B1 ZrN was studied in r²SCAN+rVV10, where its density of states within about 0.2 eV of the Fermi energy equals 0.325 states/eV per atom and its average Fermi velocity equals 10.45 10⁵ m/s.
Within LDA, In<sub>2</sub>B<sub>3</sub>As<sub>5</sub> (#42) (0.5 GPa) is found to have a density of states within about 0.2 eV of the Fermi energy of 0.353 states/eV per atom.
the tantalum carbide TaC (#187) (at the lattice parameters of MoC) was studied in GGA-PBE, where its density of states within about 0.2 eV of the Fermi energy equals 0.698 states/eV per atom, its average Fermi velocity equals 4.220 10⁵ m/s, its Voigt–Reuss–Hill shear modulus equals 182.1 GPa, its polycrystalline Young's modulus (Hill) equals 478.6 GPa, its stiffness matrix element C11 equals 710.9 GPa and its stiffness matrix element C12 equals 297.8 GPa. In the lab, unstrained TaC (Fm-3m) shows a shear modulus of 216 GPa (room-temperature experiment of Brown et al. 1966). In the lab, unstrained TaC (face-centered cubic, Fm-3m) shows a Young's modulus of 537 GPa.
PbSnPF (#38) (4 GPa) was studied in LDA, where its density of states within about 0.2 eV of the Fermi energy equals 0.258 states/eV per atom and its average Fermi velocity equals 5.875 10⁵ m/s.
intermetallic FeCoNi (#44) was studied in GGA-PBEsol, where its density of states within about 0.2 eV of the Fermi energy equals 1.124 states/eV per atom, its average Fermi velocity equals 2.479 10⁵ m/s, its DOS spin polarization near E<sub>F</sub> equals -66.80 % and its highest spin magnetic moment among all atomic sites equals 2.512 Bohr magnetons.
Within WC, WTaAl6 (C2/m) is found to have a density of states within about 0.2 eV of the Fermi energy of 0.408 states/eV per atom.
Within r²SCAN, TiMo<sub>3</sub>CN<sub>3</sub> (#156) (+1.6% biaxial strain in (0001), no Poisson relaxation) is found to have a density of states within about 0.2 eV of the Fermi energy of 0.334 states/eV per atom, an E<sub>strain</sub> of 12.09 meV atom⁻¹ and an average in-plane stress (tensile positive) of 11.82 GPa.
intermetallic PdNi (#166) ([11-20] axis strained by -1.5%, remaining dimensions unchanged) was studied in WC, where its density of states within about 0.2 eV of the Fermi energy equals 1.656 states/eV per atom, its average Fermi velocity equals 2.793 10⁵ m/s, its DOS spin polarization near E<sub>F</sub> equals -78.81 % and its highest spin magnetic moment among all atomic sites equals 0.804 Bohr magnetons.
GePb<sub>3</sub>C<sub>4</sub> (#160) (15 GPa) was studied in GGA-PBEsol, where its density of states within about 0.2 eV of the Fermi energy equals 0.154 states/eV per atom.
Within r²SCAN+rVV10, Ta2NbRu3 (P4/mmm) (+2.25% shear strain between [100] and [001]) is found to have a density of states within about 0.2 eV of the Fermi energy of 0.695 states/eV per atom.
Within GGA-PBEsol, Al<sub>2</sub>GaN<sub>2</sub>As (#156) is found to have a density of states within about 0.2 eV of the Fermi energy of 0.193 states/eV per atom.
the niobium tungsten selenide NbWSe<sub>4</sub> (#187) was studied in vdW-DF-cx, where its density of states within about 0.2 eV of the Fermi energy equals 0.466 states/eV per atom.
the copper zinc oxide CuZnO<sub>2</sub> (#156) was studied in PBE+D3(BJ), where its density of states within about 0.2 eV of the Fermi energy equals 0.689 states/eV per atom and its average Fermi velocity equals 2.081 10⁵ m/s.
Within GGA-PBEsol, Ga<sub>2</sub>CO (#156) (7.5 GPa) is found to have a density of states within about 0.2 eV of the Fermi energy of 0.124 states/eV per atom.
Within LDA, hcp Pd (#194) is found to have a density of states within about 0.2 eV of the Fermi energy of 2.292 states/eV per atom and an average Fermi velocity of 2.580 10⁵ m/s.
intermetallic W<sub>5</sub>Mo<sub>2</sub> (#69) ([010] axis strained by +3.6%, remaining dimensions unchanged) was studied in r²SCAN, where its density of states within about 0.2 eV of the Fermi energy equals 0.476 states/eV per atom and its uniaxial tensile stress (negative in compression) equals 16.24 GPa.